Computed values

DFT-HSE06 run on double perovskite Ba2YSbO6 in Fm-3m, Lu substituting for Y, 1 in 4 finished: calculated widest gap near the Fermi level = 5.729 eV, calculated gap between filled and empty levels = 5.729 eV
HSE06+D3(BJ) run on Se2S in P1, neutral Se_S (site 1 of 2), 36 atoms/cell finished: calculated widest gap near the Fermi level = 2.045 eV, calculated gap between filled and empty levels = 2.045 eV
r2SCAN+rVV10 run on BiPO4 in Cmcm, Se_O (site 2 of 2), 3.12% Se doping finished: calculated widest gap near the Fermi level = 3.797 eV, calculated gap between filled and empty levels = 3.797 eV; vs measured: undoped BiPO4 (P21/c): band gap = 3.87 eV (powder, diffuse reflectance)
r2SCANh run on beta′-MoO3 in P21/c, Co substituting for Mo (site 1 of 2), 1 in 8 finished: calculated widest gap near the Fermi level = 1.760 eV, calculated gap between filled and empty levels = 1.760 eV, net spin moment of the cell = 3 μB, largest spin moment on one atom = 1.018 μB; vs measured: undoped MoO3 (Pnma): band gap = 2.9 eV
DFT-r2SCAN run on Rb2PdSe2 in Immm, neutral V_Rb, 35 atoms/cell finished: calculated widest gap near the Fermi level = 1.138 eV, calculated gap between filled and empty levels = 0.000 eV
DD-RSH-CAM run on KInCl3 in R3, Ga_In (site 1 of 2), 1 of 8 replaced finished: calculated widest gap near the Fermi level = 4.405 eV, calculated gap between filled and empty levels = 4.405 eV
DFT-HSE06 run on CdZn2S3 in R3m, neutral V_S (next to 1 Cd and 3 Zn), 24 atoms/cell finished: calculated widest gap near the Fermi level = 2.095 eV, calculated gap between filled and empty levels = 2.095 eV
B1WC run on chalcopyrite ZnSiAs2 in I-42d finished: calculated widest gap near the Fermi level = 1.832 eV, calculated gap between filled and empty levels = 1.832 eV; vs measured: band gap = 1.7 eV
r2SCAN0 run on Ca2RuAg3O6 in C2/m, Zn_Ag (3-fold site), 1 of 9 replaced (remark: not the ground state; doubtful: the k-mesh, or the interpolation on it, may be too coarse) finished: calculated widest gap near the Fermi level = 1.250 eV, calculated gap between filled and empty levels = 0.071 eV
DFT-HSE06 run on Rb7Au5O2 in Immm, F substituting for O, 1 in 4 (remark: doubtful: the cells may differ in a second way, such as a distortion that only some of them made, so their differences needn't come from the stated change) finished: calculated widest gap near the Fermi level = 1.105 eV, calculated gap between filled and empty levels = 0.000 eV
PBE0 run on RbSO4F in P-1, P_O (site 4 of 4), 1 of 16 replaced (remark: doubtful: the cell isn't fully relaxed) finished: calculated widest gap near the Fermi level = 3.829 eV, calculated gap between filled and empty levels = 3.829 eV, net spin moment of the cell = 1 μB, largest spin moment on one atom = 0.205 μB
r2SCAN+rVV10 run on Sb2STe2 in R3m, Bi_Te (6-fold site), 25% Bi doping, +1.2% biaxial strain in the (0001) plane finished: calculated widest gap near the Fermi level = 0.321 eV, calculated gap between filled and empty levels = 0.000 eV
DFT (LDA) run on Si in P2221, As substituting for Si (site 7 of 7), 1 in 36 finished: calculated widest gap near the Fermi level = 0.812 eV, calculated gap between filled and empty levels = 0.000 eV; vs measured: undoped Si (diamond cubic, Fd-3m): band gap = 1.1 eV
DFT-HSE06 run on B3Si in Imma, Au_Si (site 1 of 2), 1 of 16 replaced finished: calculated widest gap near the Fermi level = 1.396 eV, calculated gap between filled and empty levels = 0.000 eV; vs measured: undoped B3Si (Imma): band gap = 2.0 eV (diffuse reflectance)
DFT-HSE06 run on KClF2 in R-3m, Se_Cl, 1 of 8 replaced (remark: doubtful: the run may have ended in a false, metastable or unconverged electronic or spin state) finished: calculated widest gap near the Fermi level = 1.898 eV, calculated gap between filled and empty levels = 0.890 eV
DFT-HSE06 run on Tl2CuAsO4 in P21, Si substituting for As, 1 in 4 finished: calculated widest gap near the Fermi level = 2.019 eV, calculated gap between filled and empty levels = 2.019 eV, net spin moment of the cell = 1 μB, largest spin moment on one atom = 0.489 μB